Crystal	Space group	System	Theory	Volume per atom [Å3/atom]	experimental value
Lu₂WO₆	Aea2, #41	-	HSE06	13	Lu2WO6 (P2/c): volume 11.96 Å³/atom (300 K, diffraction)
Tl2PbF6	Fm-3m	-	r2SCAN+rVV10	18	-
MnRu₂	Pnma, #62	-	r2SCAN	13	-
TiMnCoSi	F-43m	-	r2SCAN	11	-
LaLuO₃	Pnma, #62	NM calculation	r2SCAN	15	-
Hf₉Re₂Al₃	P6₃/mmc, #194	-	r2SCAN	20	-
TlPdF₃	Pm-3m, #221	-	r2SCAN	16	-
Fe₃InSnS₂	R-3m, #166	-	r2SCAN	17	-
MgMn₂P₂	P-3m1, #164	-	r2SCAN+rVV10	17	-
rhombohedral SmAlO₃	-	-	PBE	11	SmAlO3 (Pnma): volume 10.46 Å³/atom (diffraction)
ordered Mg₂.₅Cd₀.₅Bi₂	P3m1, #156	-	r2SCAN	28	-
Li₂HgSnSe₄	I-42m, #121	-	r2SCAN+rVV10	26	-
CuC₆N₂H₈Cl	C2/c, #15	-	r2SCAN+rVV10	10	volume 10.47 Å³/atom (200 K, diffraction)
GdAu₅Cd	I-4m2, #119	-	r2SCAN	20	-
Nb9Se	C2/m	no spin	r2SCAN	18	-
ordered LiI₀.₅Br₀.₅	Pmc2₁, #26	-	r2SCAN+rVV10	28	-